Computed values

compound & symmetry & system & experiment & theory & remark & result \\
\hline
CaLi4P2 & Cmmm, No. 65 & - & - & HSE06+D3(BJ) & - & calculated band gap 0.00 eV \\
MnPtPdCu & F-43m, No. 216 & - & - & TASK & not the ground state & density of states within about 0.2 eV of the Fermi level 0.199 states/eV per atom; mean Fermi velocity 9.320 10⁵ m/s; spin polarisation near the Fermi level -7.05 %; largest spin moment on one atom 4.218 μB \\
chalcopyrite cadmium tin diphosphide & I-42d, No. 122 & ε_biax = +1% in the (100) plane & - & DFT (r2SCAN) & - & hole mass (harmonic mean over directions) 0.149 m_e; energy relative to the unstrained cell 1.248 meV/atom; mean in-plane stress, positive in tension 0.845 GPa \\
MoP2 & Cmc21 & -0.75% uniaxial strain along [100] & MoP2 (Cmc21): a = 3.145, b = 11.184, c = 4.984 Å (X-ray powder diffraction, on the paper's own axes) & DFT (r2SCAN) & - & lattice constant a 3.139 Å; lattice constant b 11.21 Å; lattice constant c 5.012 Å; density 5.948 g/cm³; mean distance to the nearest neighbour 2.266 Å; shortest distance from P to its first shell of neighbours 2.161 Å \\
YSc2Al3N6 & Cm & - & - & PET-MAD-S 1.6 (machine-learned potential) & - & volume 10.6 Å³/atom \\
YScCu2O4 & P-3m1, No. 164 & (0001) in-plane biaxial strain of -3.6%, no out-of-plane cell relaxation & - & DFT (r2SCAN) & - & energy relative to the unstrained cell 34.29 meV/atom; mean in-plane stress, positive in tension -11.20 GPa \\
Lu2InSi2 & Immm, No. 71 & - & - & PET-OMat-S (machine-learned potential) & - & bulk modulus 81 GPa \\
YSb2O4Cl & P4/mmm, No. 123 & - & - & DFT-PBEsol & - & shear modulus (Hill average) 47.04 GPa; Young's modulus (Hill average) 119.5 GPa; elastic constant C11 196.3 GPa; elastic constant C12 107.1 GPa; elastic constant C13 35.60 GPa \\